With DFT (PBE), we obtain for Cl6CrCuRb2 (Fm-3m) a volume of 24.3 Å³/atom.
With r²SCAN+rVV10, we obtain for Br6TeTl2 (P4/mnc) a net magnetic moment of 0.00 μB/atom.
With r²SCAN+U, we obtain for AgCrF6 (P-1) a volume of 12.9 Å³/atom.
With r²SCAN+U, we obtain for MnO4S (I41/amd) a net magnetic moment of 0.00 μB/atom.
With DFT (r2SCAN), we obtain for Ba2CsInO9Pa2 (P4/mmm) a net magnetic moment of 0.00 μB/atom.
Calculations on ClH4NO2 (P-421m) with r²SCAN+D4 yield a volume of 9.1 Å³/atom.
With hybrid DFT (HSE06), we obtain for Rb2PdPo2 (Immm) a theoretical band gap of 0.54 eV.
With DD-r²SCANH with spin-orbit coupling, we obtain for tetragonal scheelite BiVO4 (I41/a) an excess of the least direct gap over the band gap by DD-r2SCANH of 0.08 eV.
Calculations on CrF5Sc (C2/c) with r²SCAN+U (remark: the magnetic order is undecided) yield a net magnetic moment of 0.57 μB/atom.
Calculations on CsO2Tl (R-3m) with DFT (PBEsol) yield a share of the other modes' expansion at 300 K that stiffening modes cancel, by PBEsol of 0.0 %.
Calculations on Br3CuK (P21/c) with a test of r²SCAN+rVV10's magnetic order (no splitting calculated) yield a mean altermagnetic splitting in HSE06 of 0.000 eV.
Calculations on LiO3Ru (R3c) with a study of an altermagnet's splitting in HSE06 (with r²SCAN+rVV10's k-mesh correction) yield a mean altermagnetic splitting in HSE06 of 0.085 eV.
Calculations on Cs2CrO4 (C2/m) with DFT (r2SCAN) (remark: the crystal is unstable) yield an energy to give off O2 of 5.72 eV per molecule.
With PBE linear response, mean field, we obtain for CuGe2MnTh (P42/mmc) (transition: Curie) a mean-field Curie temperature by linear response of 651 K.
Calculations on AgHoSe2 (P2/m) with DFT (r2SCAN) (remark: 4f moments left out) yield a net magnetic moment of 0.00 μB/atom.
With DFT (r2SCAN), we obtain for BaLi4P2 (R-3m) a net magnetic moment of 0.00 μB/atom.
Calculations on Rb2Ni3Te4 (Fmmm) with DFT (PBE) yield a density of 5.13 g/cm³, an energy above competing phases of 17 meV/atom and a cohesive energy of 3.28 eV/atom.
With r²SCAN+D3, we obtain for (CH4N2)(C2N2S4) (P1) a volume of 15.3 Å³/atom.
Calculations on CsTlF4 (I41/a) with DFT (r2SCAN) yield a net magnetic moment of 0.00 μB/atom.
With r²SCAN+rVV10, we obtain for AlLiO4Ti (Pmc21) a net magnetic moment of 0.00 μB/atom.
With r²SCAN+rVV10, we obtain for Cu2S3Sn (P1) a volume of 19.8 Å³/atom. Measurements on Cu2S3Sn (Cc) find a volume of 20.06 Å³/atom (293 K, diffraction).
Calculations on CCs2N2 (C2/m) with DFT (r2SCAN) yield a theoretical least direct gap of 3.26 eV.
Calculations on rock-salt FK with r²SCAN+U yield a formation energy of -2.94 eV/atom. As measured, it has a formation enthalpy of -567 kJ/mol (298.15 K, National Bureau of Standards evaluated thermochemical data).
Calculations on Cl6CsTa (P42/mcm) with DFT (r2SCAN) yield a density of 3.10 g/cm³, an energy above competing phases of 50 meV/atom and a cohesive energy of 3.86 eV/atom.